Computed values

When tetragonal Cs2AuH5 (space group I4mm) is calculated with r2SCAN meta-GGA, the harmonic average of the effective mass of holes over crystal directions is 1.468 m0.
We ran r2SCAN meta-GGA on the (0001) surface of CdO (space group P63/m) (3.7 Å film) and found that its EA is 4.3 eV.
When the point defect S_Cl in tetragonal K2MgCl2I2 (space group I4/mmm) (1 of 10 replaced) is calculated with r²SCAN+rVV10, the calculated largest energy gap near the Fermi level is 3.109 eV and the calculated highest occupied to lowest unoccupied eigenvalue gap is 1.078 eV.
In experiments on undoped MgGeO3 (Pbca), the optical gap is 5.68 eV (polycrystal, 295 K, diffuse reflectance). We ran HSE06 hybrid DFT on In substituting for Ge in post-perovskite MgGeO3 (space group Cmcm) (16.7% In) (remark: doubtful: the cell isn't fully relaxed) and found that its calculated largest energy gap near the Fermi level is 3.260 eV, its calculated highest occupied to lowest unoccupied eigenvalue gap is 0.133 eV, its net spin magnetization integrated over the cell is 1 μ_B and its largest local spin magnetic moment μ_spin is 0.217 μ_B.
When tetragonal Pd2Ni (space group I4/mmm) is calculated with DFT-LDA, the density of states within about 0.2 eV of the Fermi energy is 1.654 states/eV per atom, the Fermi velocity averaged over the Fermi surface is 2.697 10⁵ m/s, the degree of spin polarisation around EF is -65.63 % and the largest local spin magnetic moment μ_spin is 0.852 μ_B.
We ran DFT (PBEsol) on trigonal Pd2In3 (space group P-3m1) and found that its density of states within about 0.4 eV of the Fermi energy is 0.277 states/eV per atom.
When the point defect V_Pd× in tetragonal Mg2PdBi (space group P4/mmm) (supercell of 32 atoms) is calculated with r2SCAN meta-GGA, the density of states within about 0.4 eV of the Fermi energy is 0.332 states/eV per atom.
We ran HSE12 on a (1 1 0)-oriented surface of monoclinic Sr4GaBi (space group C2/c) (thickness t = 15.1 Å) and found that its calculated E_gap is 0.0 eV.
We ran r2SCAN meta-GGA on the (110) surface of Sc3Pd2Zn (space group P4/mmm) (7.0 Å film) and found that its avg. NN distance rNN is 2.774 Å, its z_max − z_min of the slab's atomic positions is 4.736 Å and its shortest interatomic distance is 2.654 Å.
When the point defect Cd_Ta in CrB-type TaB (1 of 14 replaced) is calculated with WC (remark: doubtful: it includes the strain energy of another functional's geometry), the substitutional energy is 4.4 eV.
When the (11-20) surface of CoAg3Al3 (space group R3m) (4.3 Å film) is calculated with r2SCAN meta-GGA (remark: doubtful: the cells may differ in a second way, such as a distortion that only some of them made, so their differences needn't come from the stated change), the density of states within about 0.2 eV of the Fermi energy is 0.409 states/eV per atom and the degree of spin polarisation around EF is 5.53 %.
We ran PET-OMat-S (machine-learned potential) on the (010) surface of CrFe2Rh3 (space group Cmmm) (5.6 Å film) and found that its surface energy per unit area is 2.3 J/m2.
We ran SevenNet-0 (machine-learned potential) on orthorhombic BaInP (space group Pnma) and found that its Hill shear modulus is 14.90 GPa, its aggregate Young's modulus Y (VRH) is 39.04 GPa, its ν_VRH is 0.310, its longitudinal sound speed in the polycrystalline material is 3.304 km/s, its transverse elastic wave velocity in the polycrystal is 1.733 km/s and its ΘD (elastic) is 182.5 K.
When monoclinic RbKMoCl4Br2 (space group C2) is calculated with PET-OMat-S (machine-learned potential), the maximum zone-centre vibrational frequency of the computational cell is 303.5 1/cm.
When the (001) surface of KHgSe (space group C2/m) (7.2 Å film) is calculated with rSCAN, the calculated E_gap is 1.2 eV.
We ran MS-B86bl on a (1 0 0)-oriented surface of tetragonal Pt5Cu4 (space group I4/mmm) (thickness t = 16.1 Å) (remark: doubtful: it includes the strain energy of another functional's geometry) and found that its surface energy per unit area is 1.7 J/m2.
When monoclinic Au4Ag2LiCd2 (space group Cm) is calculated with PET-OMAD-S (machine-learned potential), the B0 is 109 GPa.
When a (11-20)-oriented surface of trigonal BeZn2Se2Te (space group P3m1) (thickness t = 6.0 Å) is calculated with CHGNet 0.3.0 (machine-learned potential), the surface energy per unit area is 0.3 J/m2.
When the point defect B_i× in monoclinic V5Pd7 (space group C2/m) (supercell of 36 atoms) is calculated with DFT (PBEsol) (remark: doubtful), the net spin magnetization integrated over the cell is 0.246 μ_B and the largest local spin magnetic moment μ_spin is 0.111 μ_B.
When the (110) surface of Au3CuIn (space group P21/c) (8.7 Å film) is calculated with r2SCAN meta-GGA, the calculated E_gap is 0.0 eV.
We ran DFT-LDA on a (1 1 0)-oriented surface of cubic MgYNiCu (space group F-43m) (thickness t = 4.6 Å) (remark: doubtful: it includes the strain energy of another functional's geometry) and found that its surface energy per unit area is 1.4 J/m2.
We ran DFT (PBEsol) on the (010) surface of ScIrO4 (space group P21/c) (7.6 Å film) and found that its density of states within about 0.2 eV of the Fermi energy is 0.520 states/eV per atom.
When Ta substituting for Ti in TiAuAl (space group F-43m) (1 in 8) is calculated with r2SCAN meta-GGA, the calculated largest energy gap near the Fermi level is 0.865 eV and the calculated highest occupied to lowest unoccupied eigenvalue gap is 0.000 eV.
When SnGe2C4Si (space group I-4) is calculated with r²SCAN+D3(BJ), the formation energy is 0.3 eV/atom.
When a neutral In vacancy in AgZn4In (space group F-43m) (24-atom cell) is calculated with DFT (PBEsol) (remark: doubtful), the density of states within about 0.4 eV of the Fermi energy is 0.302 states/eV per atom.
We ran PET-OMAD-S (machine-learned potential) on the (11-20) surface of MgCuAs (space group P63mc) (8.2 Å film) and found that its surface energy per unit area is 0.9 J/m2.
We ran r²SCAN+SOC on cubic Ti6PtAu (space group Pm-3) and found that its density of states within about 0.4 eV of the Fermi energy is 1.085 states/eV per atom.
When monoclinic Cd4Pt4SiGe3 (space group Pm) is calculated with r2SCAN meta-GGA, the formation energy is -0.3 eV/atom.
We ran HSE06 hybrid DFT on the point defect V_N× in orthorhombic In4NP3 (space group Amm2) (32-atom host supercell, chemical potentials taken from the elemental phases) (remark: doubtful: it includes the strain energy of another functional's geometry) and found that its energy of formation is 0.5 eV.
We ran HSE06 hybrid DFT on a (1 0 0)-oriented surface of tetragonal Mg2Zn3Te5 (space group I-4m2) (thickness t = 8.8 Å) and found that its EA is 3.2 eV.
We ran PBEsol+U on the point defect Li_i× in trigonal BaVAsO6 (space group P312) (supercell of 27 atoms) and found that its calculated largest energy gap near the Fermi level is 1.099 eV and its calculated highest occupied to lowest unoccupied eigenvalue gap is 0.000 eV.
When trigonal Mg6RhIn2 (space group P31m) is calculated with rev-vdW-DF2 (remark: doubtful), the density of states within about 0.4 eV of the Fermi energy is 0.380 states/eV per atom.